When In2AlGaO6 (R3) (-2% biaxial strain in the (0001) plane) is calculated with HSE06@PBE, the calculated smallest direct gap is 3.690 eV.

When NaLiBi2Se4 (P4mm, no. 99) is calculated with HSE06@PBE, the calculated smallest direct gap is 0.462 eV.

When CdPbSSe (R3m, no. 160) (under biaxial strain of +1.5% in the (11-20) plane) is calculated with GLLB-SC, the calculated smallest direct gap is 1.633 eV.

In the lab, unstrained SrTiO3 (perovskite, Pm-3m) shows a smallest direct gap of 3.75 eV (ellipsometry). When SrTiO3 (Imma, no. 74) (-1.5% [100] uniaxial strain, lateral dimensions fixed) is calculated with RPBE, the calculated smallest direct gap is 1.800 eV.

When ordered InSe0.5S0.5 (R3m, no. 160) is calculated with LDA, the calculated smallest direct gap is 0.195 eV.

When W3MoSe6Te2 (Pmm2, no. 25) (+1% [001] uniaxial strain) is calculated with HSE06@PBE, the calculated smallest direct gap is 1.390 eV.

We ran HSE06@PBE on BeHgZn2Te4 (C2) and found that its calculated smallest direct gap is 1.816 eV.

We ran PBEsol on AgAu3O2 (R-3m, no. 166) (under biaxial strain of -0.75% in the (0001) plane) and found that its calculated smallest direct gap is 1.081 eV.

As measured, BaTiO3 (tetragonal, P4mm) has a smallest direct gap of 3.05 eV (single crystal, 298 K, from k^2 extrapolation, optical absorption edge). We ran GW (G₀W₀@PBEsol) on rhombohedral BaTiO3 and found that its calculated smallest direct gap is 4.695 eV.

When CaCN2 (R-3m, no. 166) (+4.5% shear, axes [0001] and [1-100]) is calculated with LDA, the calculated smallest direct gap is 4.046 eV.

When α-NaOH (Cmcm, no. 63) (+1.8% shear, axes [100] and [010]) is calculated with HSE06@PBE, the calculated smallest direct gap is 4.581 eV.

We ran GW (G₀W₀@PBE) on InAl2P2Sb (P3m1) and found that its calculated smallest direct gap is 1.245 eV.

When Tl2ClI (Amm2) is calculated with HSE06@PBE, the calculated smallest direct gap is 2.096 eV.

When PbZrN2 (P3m1, no. 156) is calculated with GW (G₀W₀@PBE), the calculated smallest direct gap is 1.574 eV.

We ran HSE06@PBE on ordered In0.5Ga0.5S (R3m, no. 160) and found that its calculated smallest direct gap is 1.638 eV.

We ran HSE06@PBE on HfGeSi2O8 (P3m1) and found that its calculated smallest direct gap is 5.955 eV.